[DFT-LDA] Cs2MoBr5I [I4mm, tetragonal]: total magnetic moment per atom = 0.2 μB/atom
[DFT-LDA] cubic perovskite SrFeO3 [Pm-3m], spins parallel: total magnetic moment per atom = 0.7 μB/atom; vs measured: SrFeO3 (Pm-3m): saturation moment per atom = 0.7 μB (in a saturating field, 4 K, pulsed-field magnetization along [111])
[r2SCAN meta-GGA] La3CeCu2O8 [Amm2, orthorhombic]: total magnetic moment per atom = 0.0 μB/atom
[DFT-LDA] PuSb [Fm-3m], +2.25% biaxial strain in the (001) plane, other dimensions held: total magnetic moment per atom = 2.5 μB/atom; vs measured: unstrained PuSb (Fm-3m): saturation moment per atom = 0.34 μB (single crystal, 5 K, SQUID magnetization)
[r2SCAN meta-GGA] NiGaSi2O6 [R3], R3 order with 100% unlike pairs: total magnetic moment per atom = 0.1 μB/atom
[LDA+U] NiAgB2Cl8 [P-3m1, trigonal]: total magnetic moment per atom = 0.1 μB/atom
[MS-PBEl] Ti4Mn3Ru [Pmmm, orthorhombic]: total magnetic moment per atom = 0.2 μB/atom
[r2SCAN+rVV10] Ru11Si5 [Pm-3m, cubic]: total magnetic moment per atom = 0.3 μB/atom
[HSEsol] Hg5CrNi2O8 [P4/mmm, tetragonal]: total magnetic moment per atom = 0.4 μB/atom
[r2SCAN meta-GGA] Fe5Co2Ni5 [C2/m, monoclinic], +3.38% shear, axes [010] and [001]: total magnetic moment per atom = 1.8 μB/atom
[TM] VCrFe [P4/nmm, tetragonal] (remark: doubtful): total magnetic moment per atom = 0.5 μB/atom
[DFT (PBEsol)] PuGe2 [P6/mmm, hexagonal] (remark: not the ground state): total magnetic moment per atom = 1.9 μB/atom
[HSEsol] LiFeC2O6 [R-3] (remark: not the ground state): total magnetic moment per atom = 0.5 μB/atom
[PBEsol+SOC] Mn2NiZn3 [P4/mmm, tetragonal]: total magnetic moment per atom = 0.9 μB/atom
[HSE06 hybrid DFT] BaRuPtO6 [P-31c, trigonal]: total magnetic moment per atom = 0.2 μB/atom
[DFT-LDA] FeRh2S4 [P-1, triclinic]: total magnetic moment per atom = 0.0 μB/atom
[HSE06 hybrid DFT] MnCuCo4Sn2 [P4/mmm, tetragonal], (001) biaxial strain, ε∥ = +1.5%, ε⊥ = 0 (remark: doubtful: it relaxed to a cell whose proportions differ from the given one's by over 8%): total magnetic moment per atom = 1.4 μB/atom
[r2SCAN+rVV10] Na2IrF6 [P-31m], at 7.5 GPa: total magnetic moment per atom = 0.1 μB/atom
[TM] MnCu4ZnGaSn [P4/mmm, tetragonal]: total magnetic moment per atom = 0.5 μB/atom
[r2SCAN meta-GGA] Pd3Fe7 [C2/m, monoclinic], AFM, alternating (010) planes: total magnetic moment per atom = 0.0 μB/atom
[DFT (PBEsol)] NpAu2Sn2 [I4/mmm] (remark: not the ground state): total magnetic moment per atom = 0.9 μB/atom
[mTASK] MgMnH6 [P312, trigonal] (remark: not the ground state): total magnetic moment per atom = 0.4 μB/atom
[r2SCAN meta-GGA] NaVF3 [Imma, orthorhombic]: total magnetic moment per atom = 0.6 μB/atom
[DFT (PBEsol)] Hf4CrCN4 [I4mm, tetragonal]: total magnetic moment per atom = 0.3 μB/atom